NiSnTe2 in R-3m / r²SCAN / e-ph resistivity at 300 K (I ∥ ab) 18.36 micro-ohm cm / phonon-induced electrical resistivity in the c direction at 300 K 14.86 micro-ohm cm / λe-ph 0.581 / average distance an electron travels between collisions at 300 K 5.878 nm
Cu2Hg2Ga2TeS5 in P1 / r2SCAN+D3(BJ)+SOC / calculated band gap Eg 0.00 eV
ordered Sb0.5As2.5Ga2 in R3m / PET-OMat-S (machine-learned potential) (remark: without LO-TO splitting) / top zone-centre optical mode 252 1/cm
hexagonal CrSi2, -0.5% isotropic strain within the (0001) plane / GGA-PBEsol (remark: without LO-TO splitting) / top zone-centre optical mode 487 1/cm [observed: CrSi2 (P6222): highest zone-centre phonon 456 cm⁻¹ (the highest Raman-active mode, at 295 K, by Raman spectroscopy, on a single crystal)]
BaAg2Si2 in I4/mmm, -2% isotropic strain within the (110) plane / GGA-PBEsol / lowest zone-center optical phonon frequency (negative if imaginary) 67.03 1/cm
Li2PbGeSe4 in I-42m / GGA-PBEsol / average high-frequency dielectric constant 9.997 / orientationally averaged refractive index in the long-wavelength limit 3.162
MgTi5 in P-6m2, P = 15 GPa / GGA-PBEsol (remark: without LO-TO splitting) / top zone-centre optical mode 337 1/cm
HfZrSe2Te2 in C2/m, -2.4% biaxial strain in the (100) plane / HSE06+D3(BJ) / density of electronic states g(E) within roughly 0.2 eV on either side of the Fermi level 0.129 states/eV per atom / strain energy Es 11.04 meV atom⁻¹ / mean in-plane stress σ∥ (positive = tensile) -2.745 GPa